First-principles data

Calculations on LiAgI$_{2}$Br$_{6}$ [P$\bar{1}$, no. 2] with r²SCAN+rVV10 yield an E$_{form}$ of -0.41 eV/atom.

With r2SCAN meta-GGA, we obtain for BaAg$_{2}$Zn$_{5}$ [Immm, no. 71] an average Bader volume of Ba of 26.5 Å^3, an average Bader volume of Ag of 22.8 Å^3 and an average Bader volume of Zn of 18.0 Å^3.

Calculations on Rb$_{2}$Tl$_{2}$S$_{3}$ [C2/m, no. 12] with r²SCAN+rVV10 yield an electron effective mass along b of 0.47 m0, an electron m* at 20° relative to the a–b plane normal of 0.55 m0 and a m$_{e}$* along [10$\bar{1}$] of 1.4 m0.

With HSE06 hybrid DFT, we obtain for CuMgGe$_{2}$O$_{6}$ [C2/c, no. 15] a calculated direct band gap of 3.93 eV.

With r²SCAN+rVV10, we obtain for CsLaCuCl$_{5}$ [C2/c, no. 15] an E above hull of 107 meV atom⁻¹, a cohesive energy per atom of 4.06 eV/atom and a mass density of 3.30 g/cm³.

Calculations on PaOSeCl [R3m, no. 160] with r²SCAN+rVV10 yield a n(Se 4p) per atom summed over filled states of 4.2, a DOS-weighted average of E − E$_{VBM}$ over occupied Se 4p states of -1.22 eV, a n(Cl 3p) per atom summed over filled states of 5.3 and a DOS-weighted average of E − E$_{VBM}$ over occupied Cl 3p states of -2.90 eV.

Calculations on La$_{3}$Rh$_{7}$Cu$_{2}$ [R$\bar{3}$m, no. 166] with r2SCAN meta-GGA yield a n(La 5d) per atom summed over filled states of 2.2, a barycentre of the filled part of the La 5d band referenced to the Fermi energy of -2.59 eV, a n(La 4f) per atom summed over filled states of 0.2, a barycentre of the filled part of the La 4f band referenced to the Fermi energy of -1.76 eV, a n(Rh 4d) per atom summed over filled states of 8.3 and a barycentre of the filled part of the Rh 4d band referenced to the Fermi energy of -2.31 eV.

With r²SCAN+rVV10, we obtain for Cd$_{2}$Sn$_{2}$Sb$_{3}$As [C2, no. 5] a Cd 4d PDOS at E$_{F}$ (states/eV/Cd atom) of 0.00, a Sn 5s PDOS at E$_{F}$ (states/eV/Sn atom) of 0.00, a Sn 5p PDOS at E$_{F}$ (states/eV/Sn atom) of 0.00, a Sb 5s PDOS at E$_{F}$ (states/eV/Sb atom) of 0.00, a Sb 5p PDOS at E$_{F}$ (states/eV/Sb atom) of 0.004 and an As 4s PDOS at E$_{F}$ (states/eV/As atom) of 0.00.

Calculations on Ca2Pt3AgGe4 [P-4m2] with r2SCAN meta-GGA yield an Im ε$_{inter}$ at ħω = 0.5 eV of 84, an Im ε$_{inter}$ at ħω = 0.75 eV of 54, an Im ε$_{inter}$ at ħω = 1 eV of 35, an Im ε$_{inter}$ at ħω = 1.25 eV of 23, an Im ε$_{inter}$ at ħω = 1.5 eV of 19 and an Im ε$_{inter}$ at ħω = 2 eV of 12.

With HSE06 hybrid DFT, we obtain for HoOCl [P4/nmm] (remark: 4f levels left out) a calculated direct band gap of 6.58 eV.

Calculations on YAg2Sn3Se6 [C2/m] with r²SCAN+rVV10 yield an average Bader volume of Ag of 20.0 Å^3, an average Bader volume of Y of 15.3 Å^3, an average Bader volume of Sn of 22.0 Å^3 and an average Bader volume of Se of 29.0 Å^3.

Calculations on FrCl$_{4}$ [P1, no. 1] with r²SCAN+rVV10 yield an atomic volume of 34.0 Å³ per atom.

With r²SCAN+U, we obtain for BiCrO4 [Cmmm] an absolute value of the nuclear quadrupole coupling constant of chromium of 10.8 MHz and a highest-frequency Cr NQR line of 5.59 MHz.

Calculations on cubic Y2O3 [Ia-3] with HSE06 hybrid DFT yield a calculated direct band gap of 5.68 eV and a calculated SOC-corrected band gap of 5.65 eV. Experimentally, it has a band gap of 5.6 eV (cubic) and a band gap of 5.5 eV (bixbyite).

With r²SCAN+rVV10, we obtain for C$_{15}$H$_{14}$N$_{2}$O$_{4}$ [C2/c, no. 15] an atomic volume of 9.1 Å³ per atom.

With r2SCAN meta-GGA, we obtain for YRuAl$_{5}$ [P4/mmm, no. 123] (remark: metallic, and in good metals electrons carry most of the heat) a bulk/shear modulus ratio of 1.36, a P-wave velocity V$_{P}$ of 6.84 km s⁻¹, a speed of sound (transverse waves) of 4.17 km s⁻¹, an average acoustic velocity of 4.60 km s⁻¹, a Debye temp. of 522 K and a minimal lattice thermal conductivity (k$_{min}$) of 1.2 W/mK.

Calculations on RbAgMn2Br8 [P-3] with r²SCAN+U+rVV10 yield a ρλ figure of merit along the worst transport axis of 308 ×10⁻¹⁶ Ω m² and a current spin polarisation P of 100 %.

With r²SCAN+U, we obtain for KNiGa2(PO4)3·2H2O [C2/c] a mean Bader charge on potassium atoms of 0.91 e, a mean Bader charge on nickel atoms of 1.42 e, a mean Bader charge on gallium atoms of 2.09 e, a mean Bader charge on hydrogen atoms of 0.63 e, a mean Bader charge on phosphorus atoms of 3.88 e and a mean Bader charge on oxygen atoms of -1.48 e.

Calculations on C8H6N4 [P-1] with r²SCAN+rVV10 yield a mean Bader charge on carbon atoms of 0.27 e, a mean Bader charge on hydrogen atoms of 0.11 e and a mean Bader charge on nitrogen atoms of -0.71 e.

With r2SCAN meta-GGA, we obtain for LaPdAg [Pmma, no. 51] a plasma frequency ω$_{p}$ of 3.93 eV, a r.m.s. Fermi speed of 4.87 ×10⁵ m/s, a ρ$_{0λ}$ product of 16.5 ×10⁻¹⁶ Ω m², a lowest free-carrier plasma energy of 3.30 eV, a plasma frequency along the direction where it is highest of 4.43 eV and a resistivity–mean free path product along the best axis of 13.2 ×10⁻¹⁶ Ω m².

With r2SCAN meta-GGA, we obtain for HfZrNbAu [P4mm, no. 99] an unscreened Drude plasma frequency ħω_p of 5.24 eV, a minimum unscreened ħω_p over polarizations of 4.57 eV, a lowest-energy plasmon of 13.99 eV, a plasmonic quality factor −ε$_{1}$/ε$_{2}$ at 633 nm of 0.27, an opaque-surface solar absorptance α$_{sol}$ of 38 % and a daylight transmission at 10 nm thickness of 26 %.

With r²SCAN+rVV10, we obtain for Li$_{3}$Pm$_{2}$YTe$_{6}$ [C2/m, no. 12] a closest Li–Te contact distance of 3.03 Å, a closest Y–Te contact distance of 3.08 Å and a closest Pm–Te contact distance of 3.13 Å.

Calculations on Ag$_{3}$NiF$_{6}$ [P2$_{1}$/c, no. 14] with r²SCAN+U yield an electron DOS mass m$_{de}$ of 4.3 m0, an effective density of states at the conduction band edge at room temperature of 2.2e+20 cm^-3, a gap to the next-higher conduction band in the same spin channel of 0.00 eV, an E$_{CBM}$(opposite spin) − E$_{CBM}$ of 1.83 eV, an effective mass (holes) of 20 m0 and a hole density-of-states effective mass of 23 m0.

With r2SCAN meta-GGA, we obtain for CaFeAl$_{9}$ [P6$_{3}$/mmc, no. 194] (remark: metallic, and in good metals electrons carry most of the heat) a bulk/shear modulus ratio of 2.85, a P-wave velocity V$_{P}$ of 6.32 km s⁻¹, a speed of sound (transverse waves) of 3.09 km s⁻¹, an average acoustic velocity of 3.47 km s⁻¹, a Debye temp. of 398 K and a minimal lattice thermal conductivity (k$_{min}$) of 1.0 W/mK.

With r²SCAN+rVV10, we obtain for C11H20N2O3 [P1] an average Bader volume of C of 7.6 Å^3, an average Bader volume of H of 6.2 Å^3, an average Bader volume of O of 18.1 Å^3 and an average Bader volume of N of 10.6 Å^3.

Calculations on Zr$_{3}$Au$_{2}$Al$_{4}$ [C2/m, no. 12] with r2SCAN meta-GGA yield a modulus of elasticity in shear of 70.1 GPa, a Young's modulus E of 178 GPa, a Poisson ratio (ν) of 0.27, a mass density of 7.82 g/cm³, a bulk modulus B of 126 GPa and a Ranganathan–Ostoja-Starzewski anisotropy index of 0.58.

Calculations on Sr$_{4}$CuFe$_{3}$O$_{12}$ [Im$\bar{3}$m, no. 229] with r²SCAN+U yield a small-sphere absorption in water over the 400–700 nm range of 19 μm²/μm³ and a small-sphere absorption in water over the 700–1350 nm range of 20 μm²/μm³.

Calculations on Ca2La2Ir [P4/mmm] with r2SCAN meta-GGA yield an Im ε$_{inter}$ at ħω = 3 eV of 7.8 and an Im ε$_{inter}$ at ħω = 5 eV of 3.9.

With r2SCAN meta-GGA, we obtain for Zr$_{4}$WC$_{5}$ [R$\bar{3}$m, no. 166] a Fermi-level DOS including spin-orbit effects of 0.24 per eV per atom and a cohesive energy E$_{c}$ including the spin-orbit interaction of 7.58 eV/atom.

With r2SCAN meta-GGA, we obtain for BaRuIn$_{2}$Ga [P4/mmm, no. 123] a ρλ figure of merit along the worst transport axis of 27.3 ×10⁻¹⁶ Ω m².

With r2SCAN meta-GGA, we obtain for Mg3HfRh4 [R-3m] a mean Bader charge on magnesium atoms of 1.59 e, a mean Bader charge on hafnium atoms of 1.65 e and a mean Bader charge on rhodium atoms of -1.60 e.

Calculations on ZrVO4 [I41/a] with r²SCAN+U yield a mass density of 5.35 g/cm³.